First-principles data

Compound & Space group & Case & Method & Remark & Result & experiment \\
\hline
In5GaP4Sb2 & No. 21 & - & PBEsol & without LO-TO splitting & top optical phonon 322 cm⁻¹ & - \\
Sn5GeSi4C2 & Cm & -2% biaxial strain in the (001) plane & r2SCAN & - & theoretical band gap 0.00 eV & - \\
ordered Mg0.4Hg0.6O & No. 139 & - & MACE-MPA-0 (machine-learned potential) & - & energy of formation -1.15 eV per atom & - \\
YZnSbS & No. 166 & - & HSE06+D3(BJ) & - & theoretical smallest direct gap 0.892 eV; hole mass (harmonic mean over directions) 0.271 m_e; shear modulus (Hill average) 23.97 GPa; Young's modulus (Hill average) 64.56 GPa; elastic constant C11 110.2 GPa; elastic constant C12 61.80 GPa & - \\
RbAgI2O6 & No. 6 & - & r2SCAN & - & mean electron mass 0.48 electron masses & - \\
Sr2CoIrIn4 & No. 38 & - & r2SCAN & - & density of states within about 0.4 eV of the Fermi level 0.688 states/eV per atom; highest zone-centre vibration of the computed cell 174.8 cm⁻¹; energy of mixing from SrIrIn2 and SrCoIn2 in the Cmcm structure 5.081 meV/atom & - \\
TiZrGe & No. 25 & - & PBEsol & - & resistivity at 300 K 45.9 μΩ cm & - \\
LuScSi2O7 & No. 5 & - & LDA & - & energy of formation -3.51 eV per atom & - \\
Ca2CdIBr5 & No. 8 & under uniaxial strain of -1.2% in the [010] direction & vdW-DF-C09 & - & energy relative to the unstrained cell 0.507 meV/atom; uniaxial stress, positive in tension -0.453 GPa & - \\
BaSrAu4Ag2Zn4 & No. 12 & - & PBEsol & - & energy of formation -0.39 eV per atom & - \\
KRhS2 & No. 164 & - & r2SCAN & - & hole mass (harmonic mean over directions) 1.331 m_e & - \\
LiF & No. 194 & - & r2SCAN & - & volume 9.2 Å³ per atom & LiF (Fm-3m): volume = 8.17 Å³/atom (diffraction) \\
SrZrAu2 & No. 123 & - & r2SCAN & - & energy of formation -0.60 eV per atom & - \\
Sc4As3S & No. 65 & +2% biaxial strain in (001), no Poisson relaxation & HISS & - & theoretical band gap 0.00 eV & - \\
Rb2NaAlCl6 & No. 225 & - & PBEsol & - & median energy of the optical transitions 9.656 eV & - \\
RbLiCd3O4 & Cm & - & GW (G0W0@HSE06) & - & theoretical smallest direct gap 2.336 eV & - \\
Na2SrBr4 & No. 12 & - & PBEsol+D3 & - & theoretical band gap 4.06 eV & - \\
PtZr2S3Se3 & No. 156 & - & r2SCAN+D3(BJ) & - & lowest optical phonon at the zone centre (negative if imaginary) 23.35 cm⁻¹ & - \\
Sn4SSe7 & P3m1 & - & r2SCAN+D3(BJ) & without LO-TO splitting & top optical phonon 316 cm⁻¹ & - \\
NaBa2AgBr6 & No. 146 & - & rev-vdW-DF2 & doubtful: it relaxed to a cell whose proportions differ from the given one's by over 8% & mean electron mass 0.33 electron masses & - \\
Na2InPS4 & No. 121 & - & WC & - & theoretical band gap 2.30 eV & - \\
Y5Ge2O12 & No. 12 & - & PBEsol & - & lowest optical phonon at the zone centre (negative if imaginary) 119.4 cm⁻¹ & - \\
Pb5ZnSe2Te4 & No. 156 & - & HSE06 & - & mean electron mass 0.51 electron masses & - \\
orthorhombic WSnO4 & - & - & r2SCAN & without LO-TO splitting & top optical phonon 975 cm⁻¹ & highest zone-centre phonon = 778 cm⁻¹ (powder, micro-Raman spectroscopy) \\